Calculated properties

When MgGeN2 (Pna21) is measured, the band gap is 4.28 eV (film, optical transmittance). WC gives MgGeN2 [P3m1] a theoretical energy gap of 0.3 eV. DFT-LDA gives ordered Mg0.5Zn0.5O [Cm] (remark: without LO-TO splitting) a maximum zone-center phonon frequency (no LO-TO splitting) of 576 1/cm. DFT (PBEsol) gives Cd2NbC2 [Imm2] (remark: without LO-TO splitting) a maximum zone-center phonon frequency (no LO-TO splitting) of 677 1/cm. MACE-MPA-0 (machine-learned potential) predicts that RuSi [P213] (on the lattice of CoSi) has a softest optical mode frequency at q = 0 (negative if unstable) of 207.5 1/cm. AM05 predicts that ordered In0.75Ga0.25Te0.5Se0.5 [F222] (remark: doubtful: it includes the strain energy of another functional's geometry) has a formation enthalpy of -0.3 eV atom⁻¹. r²SCAN+rVV10 gives SnSi3CGe3 [Cm] a mean atomic volume of 20 Å³ per atom. PBE0 predicts that a nanosheet of ordered FeS0.5Se0.5 (+3% uniaxial strain along a shortest lattice vector, other dimensions held) has a theoretical energy gap of 0.0 eV. r2SCAN meta-GGA predicts that RbNiF4 [Pmmn] has a magnetic moment of 0.0 μB/atom. PBE+D3 gives Hg3SSeTe [P3m1] a formation enthalpy of -0.1 eV atom⁻¹. DFT (PBEsol) gives Nb2WCrN4 [Amm2] an electronic density of states near the Fermi level (within about 0.2 eV) of 0.385 states/eV per atom, a spin polarization ratio near the Fermi energy of 52.38 % and a max. atomic spin moment ms of 1.410 μB. DFT (PBEsol) gives ordered ScGa0.5Al0.5O3 [Cm] (+3.6% biaxial strain in the (100) plane, other dimensions held) a theoretical direct gap Eg,dir of 3.333 eV. DFT-LDA gives VC [P-6m2] (-1% biaxial strain in the (0001) plane) a magnetic moment of 0.0 μB/atom. DFT-LDA gives ordered SnS1.25Se0.75 [R3m] (-1.5% uniaxial strain along [1-100]) a strain energy of 1.274 meV/atom and an applied uniaxial stress (σ > 0 for tension) of -1.154 GPa. optB86b-vdW gives BaSrTi2O6 [Cm] (remark: doubtful) a harmonic average of the effective mass of holes over crystal directions of 1.222 m_0. r2SCAN meta-GGA gives MgHgS2 [R3m] (+3% biaxial strain in the (0001) plane, other dimensions held) an avg. NN distance rNN of 2.524 Å, a minimum first-shell distance around Hg of 2.600 Å and a d_max from Hg to its first coordination shell of 2.607 Å. DFT (PBEsol) predicts that TaMo3 [R-3m] has a mean atomic volume of 16 Å³ per atom.